Calculated properties

## AlGaNP(11-20) surface in P3m1, no. 156, 10.6 Å thick film
RPBE results
ionization potential: 4.8 eV

## AlScN2(11-20) surface in R-3m, no. 166, 7.6 Å thick film
SCAN results
ionization potential: 3.9 eV

## ZnSiO3 in C2/m, (100) surface, 17.6 Å film
PBEsol results
ionization potential: 6.3 eV

## HP3-silicon disulfide(110) surface, 7.8 Å thick film
r2SCAN results
ionization potential: 7.0 eV

## BaGeF6 (barium hexafluorogermanate) in R-3m, no. 166, (11-20)-oriented surface, 11.2 Å thick film
PBE+D3 results
ionization potential: 9.0 eV

## AlBNSb(11-20) surface in R3m, no. 160, 6.8 Å thick film
PBEsol results
ionization potential: 4.4 eV

## ferruccite (sodium tetrafluoroborate), (001)-oriented surface, 3.4 Å thick film
PBEsol results
ionization potential: 9.0 eV

## Janus PtSSe, 2D sheet, 3 layers thick
rev-vdW-DF2 results
remark: doubtful
ionization potential: 5.7 eV

## alpha-NaS in P-62m, (10-10) surface, 17.6 Å film
PBE results
ionization potential: 3.6 eV

## Cu2O in Pn-3m, (111) surface, 4.9 Å film
PBEsol results
ionization potential: 5.2 eV
lab value: ionisation energy = 5.54 eV (cuprite, simple cubic, (111) face, 300 K, photoemission with 6 eV laser light)

## Ge2BiSbTe5 in Cm, (010) surface, 12.3 Å film
PBE results
ionization potential: 4.6 eV

## Sb2Se2Te in R3m, no. 160, 2D sheet, 3 layers thick
r2SCAN+D3(BJ) results
remark: doubtful
ionization potential: 5.5 eV

## WSSe, P atom occupying a S lattice site in a sheet, 1 in every 12 substituted
PBEsol results
remark: doubtful
ionization potential: 5.7 eV

## TiSiO4 in Pmn21, (100) surface, 5.6 Å film
PBEsol results
remark: doubtful: a label or description may not fit the structure that was computed
ionization potential: 7.8 eV

## InGaS3 in R3c, (11-20) surface, 12.9 Å film
PBE results
ionization potential: 6.3 eV

## SnGe3C4, 2D sheet
SCAN results
ionization potential: 4.9 eV

## Ge2STe(010) surface in Cm, no. 8, 9.9 Å thick film
HSE06@PBE results
ionization potential: 4.9 eV

## w-BN in P63mc, (11-20) surface, 5.1 Å film
PBE results
ionization potential: 6.6 eV

## SnSiO4(010) surface in Cmmm, no. 65, 6.5 Å thick film
PBE results
ionization potential: 7.5 eV

## Al3Ga2As5, (100) thin film, ~8 Å thick ({110} of the parent cubic lattice)
vdW-DF results
ionization potential: 5.3 eV

## Pb4S2SeTe(100) surface in C2/m, no. 12, 14.1 Å thick film
r2SCAN results
ionization potential: 5.5 eV

## roquesite (copper indium sulfide), (110)-oriented surface, 7.9 Å thick film
revPBE results
ionization potential: 5.0 eV
lab value: CuInS2 (I-42d): ionisation energy = 5.05 eV

## potassium nitrate-IV(010) surface, 10.6 Å thick film
HSE06 results
ionization potential: 7.5 eV

## Y2O3 (yttrium oxide), (100) thin film, thickness ≈ 11 Å, S substituted for the outermost O
PBEsol results
ionization potential: 5.4 eV

## InSe (indium monoselenide) in R3m, no. 160, 2D sheet, 3 layers thick
r2SCAN+D4 results
ionization potential: 5.8 eV

## 4H-PbI2 in P63mc, sheet, 2 layers
r2SCAN+rVV10 results
ionization potential: 6.6 eV

## WSTe, 2D sheet
HSE06 results
remark: doubtful
ionization potential: 6.1 eV

## In4Se3S in C2/m, no. 12, 2D sheet, 1-layer
PBEsol+D3 results
remark: doubtful
ionization potential: 6.0 eV

## HfSe2 (hafnium diselenide) in P6_3/mmc, no. 194, 2D sheet, 3 layers thick
PBE+D3(BJ) results
ionization potential: 5.9 eV

## Ga2TeSe in R3m, no. 160, 2D sheet, 2 layers thick
revPBE+D3(BJ) results
remark: doubtful
ionization potential: 4.7 eV

## Ga3As2Bi(100) surface in I-4m2, no. 119, 8.5 Å thick film
PBEsol+D3(BJ) results
ionization potential: 4.2 eV

## Hf2TiS6, 2D sheet
HSE06 results
ionization potential: 6.6 eV